Simulation summary

We ran HSE06@PBE on a (10-10) film of LiCl (about 14 Å thick, with I for the outermost Cl) and found that its computed minimum vertical band gap is 4.335 eV.

When the (10-10) surface of Ti2Ga (space group P63/mmc) (7.8 Å film) is calculated with GGA-PBEsol, the computed energy band gap is 0.00 eV.

We ran DFT-LDA on the (11-20) AlGa2AsSb2 surface (space group P3m1) (4.2 Å thick film) (remark: doubtful: it includes the strain energy of another functional's geometry) and found that its surface energy is 0.56 J m-2.

When the (0 0 1) MnP-type PtSi surface (11.8 Å thick film) is calculated with r²SCAN, the surface energy is 1.60 J m-2.

When the V(O)^{0} defect (site 3 of 3) in Ta2O5 (space group Cmmm) (tantalum-rich, 28 atoms/cell) is calculated with GGA-PBE, the ΔEf is 2.31 eV.

We ran DFT-LDA on the (0 1 0) Sn2CuAu surface (space group Pnnm) (10.8 Å thick film) and found that its surface energy is 0.85 J m-2.

We ran GGA-PBE on a (100)-cut slab of NiSi (approximately 10 Å thick, with Ge on the outermost Si sites) and found that its DOS near EF (about ±0.2 eV) is 0.415 states/eV per atom.

When an atomically thin sheet of ordered Cd0.5Zn0.5Cl2 (space group C2/m) (2-layer slab) is calculated with r²SCAN+D3(BJ), the ionisation energy is 8.21 eV.

We ran PET-MAD-S 1.6 (machine-learned potential) on a neutral In vacancy (10-fold site) in InTe (space group I4/mcm) (32-atom cell, In-rich) and found that its ΔEf is 0.45 eV.

When the (110) surface of Ti4AgCu (space group P4/mmm) (8.2 Å film) is calculated with CHGNet 0.3.0 (machine-learned potential), the surface energy is 1.16 J m-2.

When InAl2As2Sb (space group Imm2) is calculated with GGA-PBEsol, the lattice constant a is 4.201 Å, the unit-cell edge length b is 12.68 Å, the unit-cell edge length c is 5.943 Å, the crystallographic density Dx is 4.622 g/cm^3, the average nearest-neighbor distance is 2.522 Å and the smallest interatomic separation is 2.461 Å.

We ran GGA-PBE on the (11-20) Al3Ga2Sb4As surface (space group R3m) (6.5 Å thick film) and found that its ionisation energy is 4.86 eV.

When the (1 0 0) NiCoIrSi6 surface (space group I4mm) (7.7 Å thick film) is calculated with r²SCAN, the DOS near EF (about ±0.2 eV) is 0.298 states/eV per atom.

We ran PBE+U on the N(O) defect (4-fold site) in Ni3SO6 (space group R3) (1/24 substitution) (remark: not the ground state) and found that its total magnetization of the cell is 23 Bohr magnetons and its largest single-site spin moment (m_max) is 1.719 Bohr magnetons.

When the (1 0 0) ordered Zr0.5Ti0.5Si surface (space group P21/m) (15.4 Å thick film) is calculated with DFT-LDA, the E_vac − EF is 3.88 eV.

When the (11-20) Pb3SSeTe surface (space group P3m1) (8.6 Å thick film) is calculated with HSE06@PBE, the computed minimum vertical band gap is 1.576 eV.

When Ni3Pd2 (space group C2/m) is calculated with MEAM (force field), the K0 is 187 GPa.

We ran GGA-PBE on a (0001)-cut slab of Al3Cu2 (approximately 10 Å thick, with Ir on the outermost Al sites) and found that its E_vac − EF is 4.77 eV.

Experimentally, WSi2 (I4/mmm) has a volume of 13.48 Å³/atom (diffraction). When hexagonal WSi2 (space group P6222) is calculated with PET-MAD-S 1.6+D3(BJ) (machine-learned potential), the V/N is 13.1 A^3/atom.

In experiments on ZnSiP2 (I-42d), the band gap is 2.13 eV (chalcopyrite, 300 K, pseudodirect, undoped). When chalcopyrite ZnSiP2 (space group I-42d) is calculated with DFT-LDA, the computed energy band gap is 1.23 eV.

When the (001) surface of NiNbO4 (space group P2/c) (9.9 Å film) is calculated with HSE (remark: doubtful: this k-mesh is coarse for a metal), the ionisation energy is 8.57 eV.

We ran rev-vdW-DF2 on ScHO2 (space group Cmc21) (remark: doubtful) and found that its reciprocal of the direction-averaged inverse hole effective mass is 1.127 m₀.

We ran GGA-PBEsol on the (1 1 0) NiPt2Co surface (space group Pmmm) (8.6 Å thick film) and found that its E_vac − EF is 5.40 eV.

When the (11-20) surface of RuCoCu2 (space group P3m1) (3.9 Å film) is calculated with GGA-PBEsol, the average nearest-neighbor distance is 2.388 Å, the extent of the slab's atomic coordinates along the surface normal is 2.417 Å and the smallest interatomic separation is 2.233 Å.

We ran optB88-vdW on the Hf(Bi) defect in Ge2BiSbTe5 (space group R3m) (1/4 substitution) and found that its computed HOMO-LUMO energy gap ΔEHL is 0.000 eV.

We ran GGA-PBEsol on NiRuSi2 (space group Pmn21) and found that its computed energy band gap is 0.00 eV.

We ran WC on an atomically thin sheet of CdI2-type MnI2 (1-layer slab) (remark: not the ground state) and found that its largest single-site spin moment (m_max) is 4.479 Bohr magnetons.

We ran DFT-LDA on the Ag(Zn) defect (site 2 of 2) in ordered Mg0.5Zn0.5O (space group R3m) (1/8 substitution) and found that its lattice constant a is 3.209 Å, its unit-cell edge length c is 31.43 Å, its average nearest-neighbor distance at the 4-coordinate dopant site is 2.148 Å and its relative change in volume per atom is 1.736 %.

We ran HSE on Al5PAs3Sb (space group R3m) and found that its computed minimum vertical band gap is 1.502 eV.

When the (11-20) GaAl2NP2 surface (space group P3m1) (3.6 Å thick film) is calculated with GGA-PBEsol, the electron affinity χ is 3.86 eV.

When the (0 0 1) B1 GeC surface (4.3 Å thick film) is calculated with revPBE, the computed energy band gap is 0.00 eV.

When Ga2Al2ZnCdO8 (space group Imm2) is calculated with MACE-MPA-0 (machine-learned potential), the V/N is 10.8 A^3/atom.